First-principles data

chalcopyrite ZnGeP2
functional: r²SCAN+rVV10
formation energy: -0.28 eV/atom
observed: formation enthalpy -96.7 kJ/mol

Cr2Ca3Si3O12 garnet
functional: PBE0
theoretical electronic band gap: 6.19 eV

layered VLiO2 (R-3m)
functional: HSEsol
theoretical electronic band gap: 2.14 eV

K2CuIn3Se6 (C2/c)
functional: revPBE+D3
remark: it relaxed far from the starting structure
mean atomic volume: 28.3 A^3/atom
observed: volume 28.88 Å³/atom (293 K, diffraction)

brownmillerite-type Fe2Ca2O5
functional: vdW-DF3-opt2
mean atomic volume: 12.2 A^3/atom
observed: volume 12.46 Å³/atom (diffraction)

monoclinic Cu2GeS3
functional: r²SCAN+D4
speed of sound for longitudinal waves: 5.45 km/s
shear sound velocity: 2.86 km/s
Debye temperature θD: 360 K
observed: longitudinal speed of sound 5.66 km/s (298 K, ultrasonic), Debye temperature 254 K (300 K)

CsB3O5 (P212121)
functional: LDA
formation energy: -2.71 eV/atom

rutile ZnF2
functional: r²SCAN+D4
remark: the highest polar mode's
long-wavelength transverse optical (TO) phonon frequency: 395 cm⁻¹

CaTi2O4-type Cr2MgO4
functional: revPBE+D3
mean atomic volume: 9.3 A^3/atom
observed: Cr2MgO4 (Fd-3m): volume 10.32 Å³/atom (293 K, diffraction)

LiYbW2O8 (P2/c)
functional: RPBE
formation energy: -2.25 eV/atom

hexagonal Pd2Ge (P-62m)
functional: HSE06
a: 6.595 Å
length of lattice vector c: 3.575 Å
observed: a = 6.673, c = 3.386 Å (Fe2P type)

Ca10Ge16B6O51 (Pba2), on the r2SCAN structure
functional: HSE06 with spin-orbit coupling
theoretical minimum vertical gap between the valence and conduction bands: 5.01 eV

Pb2V2O11Se2 (P-1)
functional: HSEsol
theoretical minimum vertical gap between the valence and conduction bands: 3.77 eV

B1 HfC
functional: GGA-PBE
formation energy: -0.92 eV/atom
observed: formation enthalpy -230.3 kJ/mol (B1, 298 K)

rock-salt ZrC (Fm-3m)
functional: LDA
a: 4.642 Å
observed: a = 4.694 Å

Ti4BaO9 (Pmmn)
functional: LDA
mean atomic volume: 11.9 A^3/atom